At the r2SCAN+U+rVV10 level, VMoF8 (C2/m) shows a computed smallest valence-to-conduction band separation at the same k-point of 1.23 eV. According to r2SCANh, InVO4 (Pca21) has a computed smallest valence-to-conduction band separation at the same k-point of 2.81 eV, a density ρ of 5.97 g/cm^3 and a formation energy with respect to competing phases of 229 meV/atom. When InVO4 (phase not stated) is measured, the density is 4.61 g/cm³ (crystalline phase). At the HSE level, AlF<sub>3</sub> (R3, rhombohedral) shows a computed smallest valence-to-conduction band separation at the same k-point of 8.65 eV. Experimentally, AlF3 (R-3c) has a band gap of 11.0 eV (approximate value). According to r2SCANh, ordered Ga<sub>0.75</sub>Al<sub>1.25</sub>O<sub>3</sub> (P-1, triclinic) has a computed smallest valence-to-conduction band separation at the same k-point of 6.30 eV, a density ρ of 5.03 g/cm^3 and a formation energy with respect to competing phases of 16 meV/atom. According to r²SCAN, Ga<sub>2</sub>NbO<sub>5</sub> (P-1, triclinic) has a computed smallest valence-to-conduction band separation at the same k-point of 2.53 eV. At the HSE level, BaO<sub>6</sub>PrSbZn (R3, rhombohedral) (remark: 4f levels left out) shows a computed smallest valence-to-conduction band separation at the same k-point of 4.01 eV and a computed energy gap including spin-orbit interaction of 3.96 eV. According to r2SCAN+U, CrInO<sub>4</sub> (Cmcm, orthorhombic) has a computed smallest valence-to-conduction band separation at the same k-point of 0.57 eV. At the r2SCANh level, Ca<sub>5</sub>P<sub>3</sub> (C2/m, monoclinic) shows a computed smallest valence-to-conduction band separation at the same k-point of 1.01 eV, a density ρ of 2.42 g/cm^3 and a formation energy with respect to competing phases of -18 meV/atom. At the r²SCAN level, NiO<sub>6</sub>P<sub>2</sub> (C2/c, monoclinic) shows a computed smallest valence-to-conduction band separation at the same k-point of 3.36 eV. At the HSE level, Pb3SnTe4 (P4/mmm) shows a computed smallest valence-to-conduction band separation at the same k-point of 0.65 eV. According to HSE, cotunnite HfO<sub>2</sub> (Pnma, orthorhombic) has a computed smallest valence-to-conduction band separation at the same k-point of 4.98 eV and a computed energy gap including spin-orbit interaction of 4.92 eV. Experiment gives HfO2 (phase not stated) a smallest direct gap of 5.9 eV and a band gap of 6.0 eV. According to HSE, In2W2O7 (C2/c) has a computed smallest valence-to-conduction band separation at the same k-point of 1.94 eV, a computed energy gap including spin-orbit interaction of 1.76 eV, a density ρ of 6.95 g/cm^3 and a formation energy with respect to competing phases of 59 meV/atom. At the r2SCAN+rVV10 level, MgZrTe3 (R-3) shows a computed smallest valence-to-conduction band separation at the same k-point of 0.95 eV. According to HSE, Cr<sub>4</sub>FeNaS<sub>8</sub> (Cm, monoclinic) has a computed smallest valence-to-conduction band separation at the same k-point of 1.11 eV. At the r2SCAN+rVV10 level, CrO<sub>7</sub>SiTe (R3, rhombohedral) shows a computed smallest valence-to-conduction band separation at the same k-point of 2.26 eV. According to HSE, Be<sub>6</sub>C<sub>4</sub>Si (P-4m2, tetragonal) has a computed smallest valence-to-conduction band separation at the same k-point of 1.38 eV. At the r2SCANh level, zinc-blende GaAs (F-43m) shows a computed smallest valence-to-conduction band separation at the same k-point of 1.49 eV, a computed energy gap including spin-orbit interaction of 1.38 eV, a density ρ of 5.31 g/cm^3 and a formation energy with respect to competing phases of -482 meV/atom. As measured, it has a band gap of 1.35 eV (direct), a band gap of 1.42 eV (zincblende, 300 K, spectroscopic ellipsometry) and a density of 5.316 g/cm³ (zincblende, 300 K). According to HSE, α-GeSe (Pnma) has a computed smallest valence-to-conduction band separation at the same k-point of 0.37 eV and a computed energy gap including spin-orbit interaction of 0.31 eV. When GeSe (Pnma) is measured, the smallest direct gap is 1.15 eV (single crystal, room-temperature absorption) and the band gap is 1.1 eV (orthorhombic distorted rocksalt). According to r2SCAN+rVV10, O<sub>7</sub>Ta<sub>2</sub>Ti (P2<sub>1</sub>/c, monoclinic) (without spin polarization) has a computed smallest valence-to-conduction band separation at the same k-point of 2.53 eV. At the HSE level, BaMg2Sb2 (P-3m1) shows a computed smallest valence-to-conduction band separation at the same k-point of 2.14 eV. According to SCAN, B<sub>28</sub>C<sub>3</sub> (P1, triclinic) has a computed smallest valence-to-conduction band separation at the same k-point of 1.85 eV. At the HSE level, Hf<sub>2</sub>Nb<sub>2</sub>O<sub>13</sub>Sn<sub>4</sub> (C2, monoclinic) shows a computed smallest valence-to-conduction band separation at the same k-point of 2.82 eV. At the HSE level, Ag<sub>26</sub>O<sub>34</sub>W<sub>7</sub> (C2, monoclinic) shows a computed smallest valence-to-conduction band separation at the same k-point of 2.61 eV, a computed energy gap including spin-orbit interaction of 2.58 eV, a density ρ of 7.03 g/cm^3 and a formation energy with respect to competing phases of 21 meV/atom. According to r2SCAN+rVV10, N<sub>4</sub>Sc<sub>2</sub>SeSi<sub>2</sub> (P2<sub>1</sub>/c, monoclinic) has a computed smallest valence-to-conduction band separation at the same k-point of 0.97 eV.